Ba3LaAgMn2O9 (P321) by r²SCAN -> volume 14.5 A^3/atom
Zr7Fe22 intermetallic (Fm-3m) by r²SCAN -> volume 14.3 A^3/atom
Sr2VMoO6 (P4/mmm) by r²SCAN -> volume 12.0 A^3/atom
KLiBa2Ir2O9 (P63/mmc) by HSE06 -> maximum atomic magnetic moment μ_max 1.05 μB, saturation magnetization 0.00 T, energy of the lowest non-ferromagnetic order relative to the ferromagnetic state -93 meV per magnetic atom
MnZnAl2Sb2Te2 (R3m) by r²SCAN+rVV10 -> magnetic moment per atom 0.00 μB/atom
β-potassium silyl (Pnma) by r²SCAN -> ρ 1.46 g cm⁻³, formation energy ΔE_cp relative to the most competing phases 38 meV per atom, cohesive energy E_c 2.69 eV atom⁻¹
lanthanum mononitride (Imm2) by r²SCANh -> volume 18.7 A^3/atom; vs observed: LaN (Fm-3m): volume 18.62 Å³/atom (diffraction)
Y2H3F (Pn-3m), (111) surface by r²SCAN -> γ_surf 0.63 J m-2
Ta4CN4 (I4/m) by r²SCAN -> ρ 12.70 g cm⁻³, formation energy ΔE_cp relative to the most competing phases 125 meV per atom, cohesive energy E_c 7.59 eV atom⁻¹, D(E_F) 0.12 per eV per atom
LiHoMgWN4 (P21/c) by r²SCAN -> electronic contribution to the dielectric constant 5.17, lowest Γ-point optical vibrational wavenumber 42 cm^-1, ω_max(Γ) with LO–TO splitting 902 cm^-1, mean polar phonon frequency 229 cm^-1
In8TeS7 (R3m) by r²SCAN+rVV10 with independent particles and HSE06's gap, where absorption reaches 1 per μm -> photon energy at which the absorption coefficient reaches 1 μm⁻¹ 1.69 eV
CaNbPd6 intermetallic (Fm-3m), spin-orbit: if heavy by r²SCAN -> r2SCAN resistivity of a square wire of width 8 nm at room temperature, including any spin-orbit correction 25.5 μΩ-cm